PET-OMat-S+D3(BJ) (machine-learned potential) gives neutral Se_S (site 5 of 7) in W4S7Se [Pm, #6] (vs. pure elements, 24 atoms/cell) a ΔEf of 0.63 eV.

PBEsol predicts that a two-dimensional crystal of CrCl3 has an ionization potential (IP) of 6.47 eV.

MACE-MPA-0 (machine-learned potential) predicts that SiSe2 [P3121, #152] has a ΔHf of -0.32 eV per atom. As measured, SiSe2 (Ibam) has a formation enthalpy of -180 kJ/mol (298 K, thermochemical tables).

MACE-MPA-0 (machine-learned potential) gives ScInO3 [R3c, #161] a C44 of 70.90 GPa, a νH of 0.308, a longitudinal acoustic velocity (polycrystalline average) of 6.857 km/s, a speed of sound (shear waves, polycrystal) of 3.614 km/s and an elastic-constant Debye temperature TD of 516.7 K.